V2O5 (Pmmn): calculated and measured properties

Formation energy. Calculations give -2.292 eV/atom with DFT-PBE, -2.376 eV/atom with PBE0 and -2.351 eV/atom with DFT-HSE06. In the lab it is -373 kcal/mol, or -2.31 eV/atom (formation enthalpy, 298 K) and -1600 kJ/mol, or -2.37 eV/atom (formation enthalpy, 298 K).

Density. Calculations give 3.12 g/cm³ with DFT-HSE06, 3.717 g/cm³ with DFT (LDA), 3 g/cm³ with DFT-PBE and 3.13 g/cm³ with PBE0. Experiment gives 3.36 g/cm³ (shcherbinaite, synthetic) and 3.357 g/cm³ (rhombic, 291 K).

Electronic dielectric constant. Calculations give 3.97 with DFT-HSE06. In the lab it is 4.

Cohesive energy. Calculations give 6.06 eV/atom with DFT-PBE. In the lab it is 5.56 eV per atom and 5.6292 eV per atom (0 K).

Highest zone-center phonon (calculated without LO-TO splitting). Calculations give 1138 cm⁻¹ with DFT-HSE06. Experiment gives 996 cm⁻¹ (layered V2O5 (PDF 41-1426), powder, operando Raman spectroscopy) and 992 cm⁻¹ (Raman spectroscopy).

Static dielectric constant. Calculations give 12.8 with DFT-HSE06. Measurements give 14 and 13.84.